First-principles data

Experimentally, BiKS2 (R-3m) has a volume of 27.18 Å³/atom (293 K, diffraction). Within MACE-MPA-0 (machine-learned potential), β-BiKS2 is found to have a volume of 27.9 Å³/atom. Measurements on CW (P-6m2) find a volume of 10.32 Å³/atom (diffraction). CW [No. 63] was studied in DFT-PBEsol, where its volume equals 11.0 Å³/atom. CGe3Sn4 [No. 215] was studied in PET-OMAD-S (machine-learned potential), where its volume equals 24.9 Å³/atom. A sheet of WMoO6 [Amm2] (2 layers) was studied in DFT (LDA) (remark: doubtful), where its work function equals 8.27 eV. An atomically thin sheet of NbSSe [No. 160] (1L) was studied in PBE+D3(BJ), where its density of states within about 0.2 eV of the Fermi level equals 0.905 states/eV per atom. A (100) slab of BaCuO3Sr [No. 59] (3.7 Å thin film) was studied in vdW-DF2 (remark: doubtful), where its magnetic moment equals 0.00 μB/atom. Within DFT-PBEsol, rock-salt CTi [No. 225] is found to have a density of states within about 0.2 eV of the Fermi level of 0.150 states/eV per atom and a mean Fermi velocity of 5.630 10⁵ m/s. Within DFT-r2SCAN, ordered Mg0.5Zn0.5Ge2O5 [No. 38] is found to have a bulk modulus of 193 GPa.